Computed values

According to GGA-PBEsol, an antimony-for-tin substitution (Sb(Sn)) in Nb2CSn MAX phase (with 25% antimony) has a N(E) within ~0.4 eV of EF of 0.487 states/eV per atom.
According to GFN1-xTB (tight binding), Al6Ga2P7Sb (space group Cm) has a mixing enthalpy with respect to Cm Ga8P7Sb and Cm Al8P7Sb of -32.24 meV/atom.
At the GGA-PBE level, a bismuth-for-antimony substitution (Bi(Sb)) (6-fold site) in GeSb4Te4 (space group P-3m1) (1 of 16 replaced) shows a substitution energy E_sub of -0.23 eV.
According to SevenNet-0 (machine-learned potential), ordered Ta0.5Nb1.5CN (space group Pm) has a modulus of rigidity (Hill average) of 134.4 GPa, an E_VRH of 348.6 GPa and a VRH Poisson's ratio of 0.297.
According to GGA-PBEsol, ordered In0.8Ga0.2As0.4Sb0.6 (space group Cm) has a V/N of 30.8 Å³ per atom.
According to GGA-PBEsol, a neutral vacant rhodium site (Va(Rh)) in Al5Rh (space group Amm2) (supercell size: 36 atoms) has a N(E) within ~0.4 eV of EF of 0.412 states/eV per atom.
According to r2SCAN0, Bi2ScSbTe6 (space group Cm) has a theoretical widest band gap in the vicinity of the Fermi level of 1.471 eV and a theoretical occupied-unoccupied gap of 1.471 eV.
At the GGA-PBE level, ordered Mg0.5Cd0.5Te(11-20) (space group R3m) (13.9 Å thin film) shows an ionization energy of 5.54 eV.
According to GGA-PBEsol, GaAl2TiO6 (space group R3) has a V/N of 9.4 Å³ per atom.
In experiments on GaLiO2 (Pna21), the volume is 10.75 Å³/atom (diffraction). At the MACE-MPA-0 (machine-learned potential) level, alpha-GaLiO2 shows a V/N of 9.1 Å³ per atom.
At the GGA-PBEsol level, CdAgAsS3 (space group Cc) shows a V/N of 21.4 Å³ per atom.
At the HSE06@PBE level, a 2D sheet of ordered GaSe0.5S0.5 (space group P-3m1) (thickness of 3 layers) (remark: doubtful) shows an electron affinity (EA) of 3.73 eV.
At the r²SCAN level, a neutral vacant vanadium site (Va(V)) in VTiC2 (space group R-3m) (pure-element reservoirs, 28-atom supercell) shows a ΔEf of 6.43 eV.
According to r²SCAN, In3PAsSb (space group Cm) has a formation energy per atom of -0.31 eV atom⁻¹.
According to RPBE, MgGeN2(11-20) (space group P3m1) (8.0 Å thin film) has an electron affinity (EA) of 3.69 eV.
At the GGA-PBE level, a neutral vacant scandium site (Va(Sc)) in TaScO4 (space group Cmmm) (pure-element reservoirs, 24-atom supercell) shows a ΔEf of 13.89 eV.
According to GGA-PBEsol, FeCuSrO3 (space group Amm2) has a lattice parameter a of 3.437 angstrom, a lattice parameter b of 3.947 angstrom, a unit-cell parameter c of 11.49 angstrom, a crystallographic density Dx of 5.434 g/cm³, an average nearest-neighbor distance of 2.010 angstrom and a closest atom–atom distance of 1.850 angstrom.
At the HSE06@PBE level, the (10-11) facet of hexagonal diamond (C) (4.8 Å slab, dangling bonds saturated with H) shows an ionization energy of 4.56 eV.
At the GGA-PBE level, a sulfur-for-phosphorus substitution (S(P)) (site 4 of 5) in ordered Ga0.6Al0.4P (space group Cm) (1 of 15 replaced) shows a substitution energy E_sub of 0.53 eV.
According to PET-OMat-S (machine-learned potential), ZrTaSnS6 (space group Cm) (remark: doubtful: it includes the strain energy of another functional's geometry) has a formation energy per atom of -0.94 eV atom⁻¹.
According to GGA-PBEsol, Pd3Ti2(001) (space group Cmcm) (9.1 Å thin film) has an average nearest-neighbor distance of 2.572 angstrom, a height difference between the highest and lowest nuclei in the film of 6.806 angstrom and a closest atom–atom distance of 2.555 angstrom.
When MoS2 (2H monolayer, P63/mmc) is measured, the ionisation energy is 6.02 eV (monolayer, UPS). At the r2SCAN+D3(BJ) level, a sheet of 3R-MoS2 (space group R3m) (4 layers) (remark: doubtful) shows an ionization energy of 5.36 eV.
At the GGA-PBEsol level, ordered Y2Al0.5Ga0.5N3 (space group R3) shows a crystallographic density Dx of 4.938 g/cm³, an average nearest-neighbor distance of 2.045 angstrom, a lattice parameter a of 6.376 angstrom, a unit-cell parameter c of 15.37 angstrom, an average distance from Al to its 4 nearest neighbors of 2.001 angstrom and an average distance from Ga to its 4 nearest neighbors of 2.064 angstrom.
According to LDA, Zn3Si2GeN6(10-10) (space group P31m) (14.0 Å thin film) (remark: doubtful: it includes the strain energy of another functional's geometry) has a specific surface energy of 1.38 J m⁻².
According to GGA-PBEsol, a tungsten-for-niobium substitution (W(Nb)) (site 1 of 2) in Nb2MgO6 (space group P-42_1m) (1 of 8 replaced) has a lattice parameter a of 4.711 angstrom, a unit-cell parameter c of 9.299 angstrom, an average distance from the dopant site to its 6 nearest neighbors of 1.947 angstrom and a relative variation of the volume per atom of -0.202 %.
According to SevenNet-l3i5+D3(BJ) (machine-learned potential), a neutral Ga-on-Al antisite (site 2 of 5) in GaAl5N6 (space group Cm) (36-atom cell, from the pure elements) has a ΔEf of 1.91 eV.
According to GGA-PBEsol, a (110)-oriented slab of BiGa (approximately 13 Å thick, with As on the outermost Bi sites) has an average nearest-neighbor distance of 2.613 angstrom, a vertical distance between the top and bottom atoms of 11.02 angstrom and a nearest-neighbor distance between a substituted site and the rest of the film of 2.451 angstrom.
At the GGA-PBEsol level, neutral antisite antimony on the gallium sublattice (Sb(Ga)) (site 1 of 2) in ordered In0.2Ga0.4Al0.4Sb (space group Cm) (supercell size: 30 atoms) shows a mean outward relaxation of the nearest neighbours around the defect of 0.267 angstrom and a maximum atomic displacement in the host lattice of 0.306 angstrom.
At the PBEsol+D3 level, Al2NP(11-20) (space group P3m1) (5.2 Å thin film) (remark: doubtful: it includes the strain energy of another functional's geometry) shows a specific surface energy of 1.05 J m⁻².
At the PBE+D3(BJ) level, ordered AlP0.5As0.5(11-20) (space group P3m1) (7.9 Å thin film) (remark: doubtful: it includes the strain energy of another functional's geometry) shows a specific surface energy of 0.93 J m⁻².
At the GGA-PBEsol level, Mg3Cd2Be2ZnS8 (space group P2) (remark: doubtful) shows a directionally averaged hole effective mass (harmonic mean) of 0.567 mₑ.
According to GGA-PBEsol, a silver-for-zinc substitution (Ag(Zn)) in ZnSiN2 (space group P3m1) (with 11.1% silver) has a lattice parameter a of 3.036 angstrom, a unit-cell parameter c of 5.290 angstrom, an average distance from the dopant site to its 4 nearest neighbors of 2.149 angstrom and a relative variation of the volume per atom of 0.914 %.